Task: estimate the r2SCAN result for Tl3BiSe4 in I4/mmm, #139.
Answer: atomic volume 28.3 Å^3/atom

Measurements on NbS (P63/mmc) find a volume of 15.42 Å³/atom (diffraction).
Q: What does PET-OMat-S (machine-learned potential) give for NiAs-type niobium monosulfide?
A: The atomic volume is 15.7 Å^3/atom.